Computed values

Na₂MgZrSeS₃ (space group P1)
functional: PET-OMAD-S (machine-learned potential)
bulk elastic modulus: 49 GPa

Mg₂MnSe₃ (space group Imm2), at a pressure of 1 GPa
functional: DFT (PBEsol)
longest Mn–X distance (X = first-shell neighbor): 2.503 Å
volume strain εV: -1.870 %

Cu₃SbSe₄ (space group I-42m)
functional: PET-OMat-S (machine-learned potential)
mean atomic volume: 23.3 Å^3/atom
expt.: volume 22.59 Å³/atom (diffraction)

cadmium metagermanate (space group R-3c), at a pressure of 10 GPa
functional: DFT (PBEsol)
calculated Eg (direct): 1.536 eV

Fe₉Co₂Ni (space group P4/mmm)
functional: EAM (force field)
isotropic shear modulus μ (Hill approximation): 71.28 GPa
E_VRH: 188.1 GPa
C11: 306.4 GPa
C12: 65.76 GPa
C13: 150.8 GPa
C33: 212.1 GPa

CS₁₄ (space group R-3m), at a pressure of 1.5 GPa
functional: r2SCAN+D3(BJ)
mean atomic volume: 23.1 Å^3/atom
expt.: CS14 (R-3m) at ambient pressure: volume 25.30 Å³/atom (diffraction)

KMnAs (space group P4/nmm)
functional: DFT (LDA)
remark: not the ground state
N(E) within ~0.2 eV of EF: 0.722 states/eV per atom
spin polarisation of the electronic states near the Fermi level: -29.17 %
highest spin moment of any atom: 1.770 μ_B
expt.: ordered moment 4.03 μB (for Mn, at 14 K, by neutron diffraction)

ReSn₃S₂Se₆ (space group P3m1)
functional: PET-OMAD-S (machine-learned potential)
remark: doubtful: it includes the strain energy of another functional's geometry
heat of formation: -0.24 eV atom⁻¹